Simulation summary

Crystal; Symmetry; Case; Functional; Remark; Result; expt.
InCu; No. 123; -; DFT (r2SCAN); -; density of states N(E) averaged over approximately E_F ± 0.2 eV 0.325 states/eV per atom; -
HgZnS2; No. 156; +3% uniaxial strain along [11-20], other dimensions held; DFT-PBEsol; -; minimum optical phonon frequency ω_min at the Γ point (imaginary modes negative) 40.89 cm⁻¹; -
h-BN; -; -1% uniaxial strain along [11-20]; DFT (LDA); doubtful; hole effective mass (harmonic mean over directions) 0.912 m_0; -
SnSi3O8; No. 71; -; DFT-PBEsol; -; hole effective mass (harmonic mean over directions) 1.316 m_0; -
CuPt-ordered In2PAs; R3m; -0.5% uniaxial strain along [0001]; PET-OMAD-S (machine-learned potential); -; mean atomic volume 26.7 Å3/atom; -
B2 ZrRu; No. 221; +2.4% biaxial strain in the (001) plane; DFT-PBEsol; -; mean atomic volume 17.4 Å3/atom; unstrained ZrRu (Pm-3m): volume 17.21 Å³/atom (diffraction)
BaPt5; No. 191; -0.5% biaxial strain in the (0001) plane; DFT (r2SCAN); -; mean atomic volume 19.3 Å3/atom; -
MnFePtNi; No. 47; -2.4% biaxial strain in the (001) plane; PET-OMat-S (machine-learned potential); -; mean atomic volume 11.6 Å3/atom; -
PbSrHfSnO6; Pmmm; at 3 GPa; SCAN; doubtful; hole effective mass (harmonic mean over directions) 1.527 m_0; -
MgZnO2; No. 26; -; SevenNet-l3i5 (machine-learned potential); -; mean atomic volume 12.3 Å3/atom; -
L12 PtNi3; No. 221; -; r²SCAN+rVV10; -; "DOS at the Fermi level 1.322 states/eV per atom; mean magnitude of the group velocity on the Fermi surface 2.504 10⁵ m/s; spin polarization near the Fermi level -78.98 %; maximum atom-resolved spin moment 0.822 μB"; -
La2CoNiSe6; No. 148; -; DFT-PBE; -; "density of states N(E) averaged over approximately E_F ± 0.2 eV 0.590 states/eV per atom; spin polarization near the Fermi level -13.13 %; maximum atom-resolved spin moment 0.394 μB"; -
Bi2Fe2Al2O9; No. 55; -; PBE+U; -; maximum atom-resolved spin moment 4.300 μB; -
AuCuSn2; No. 162; +1.2% uniaxial strain along [1-100]; DFT-PBEsol; -; mean atomic volume 20.5 Å3/atom; -
TiSi3O8; I-42d; I212121 order; hybrid DFT (HSE06); -; computed bandgap 6.01 eV; -
ScGa2AlN4; No. 156; -; PET-OMAD-S (machine-learned potential); without LO-TO splitting; highest-frequency Γ mode without LO–TO splitting 737 cm⁻¹; -
Mn2FeCo; No. 25; -; DFT-PBE; doubtful; mean atomic volume 10.4 Å3/atom; -
Sn5Se2Te3; No. 166; +2.4% uniaxial strain along [0001], other dimensions held; DFT (LDA); -; "ΔE vs. the undeformed cell 3.779 meV per atom; uniaxial tensile stress (negative in compression) 1.699 GPa"; -
MnFeNi2; No. 47; -; rSCAN; -; "density of states N(E) averaged over approximately E_F ± 0.2 eV 0.553 states/eV per atom; mean magnitude of the group velocity on the Fermi surface 4.676 10⁵ m/s; spin polarization near the Fermi level -50.04 %; maximum atom-resolved spin moment 3.764 μB"; -
A-type Y2O3; P-3m1; +3% biaxial strain in the (11-20) plane; PBE+SOC; -; computed minimum direct band gap 4.291 eV; unstrained Y2O3 (Ia-3): band gap 5.8 eV
CsKFe4As4; No. 65; -; RPBE; -; "density of states N(E) averaged over approximately E_F ± 0.2 eV 0.786 states/eV per atom; spin polarization near the Fermi level -66.87 %; maximum atom-resolved spin moment 0.962 μB"; -
WNbSe2Te2; No. 156; -0.8% biaxial strain in the (0001) plane; DFT (LDA); doubtful; density of states N(E) averaged over approximately E_F ± 0.4 eV 0.495 states/eV per atom; -
ScZnInO4; No. 160; +0.75% biaxial strain in the (11-20) plane; DFT-PBEsol; -; conduction-band effective mass 0.25 m_0; -
hexagonal Na3Sb; -; -; DFT (r2SCAN); -; mean atomic volume 29.2 Å3/atom; volume 29.48 Å³/atom (diffraction)
Fe5Co4Ni; No. 123; -; DFT-PBEsol; -; maximum atom-resolved spin moment 2.715 μB; -
PdNi3; R-3m; -; DFT (LDA); doubtful: it includes the strain energy of another functional's geometry; ΔH_f 0.10 eV per atom; -
Na3As; No. 225; -1.5% uniaxial strain along [110], other dimensions held; DFT-PBEsol; -; minimum optical phonon frequency ω_min at the Γ point (imaginary modes negative) 89.56 cm⁻¹; -
Cd5HgTe6; No. 12; -; LAK; doubtful; density of states N(E) averaged over approximately E_F ± 0.4 eV 0.120 states/eV per atom; -
HfRuTi2O8; No. 12; -; DFT-PBEsol; -; ΔH_f -2.69 eV per atom; -
YBi2Pb; No. 123; -; DFT-PBEsol; -; "crystallographic density D_x 10.34 g/cc; mean nearest-neighbor separation 3.365 Å; lattice parameter a 5.133 Å; lattice parameter c 4.352 Å; average distance from the Y site to its 12 nearest neighbors 3.453 Å"; -
Ruddlesden-Popper Sr2TiO4; I4/mmm; at 4 GPa; WC; -; mean atomic volume 13.1 Å3/atom; Sr2TiO4 (I4/mmm) at ambient pressure: volume 13.58 Å³/atom (diffraction)
PdNiSi2; P21; -1.5% uniaxial strain along [001]; DFT-PBEsol; -; "density of states N(E) averaged over approximately E_F ± 0.2 eV 0.314 states/eV per atom; ΔE vs. the undeformed cell 0.679 meV per atom"; -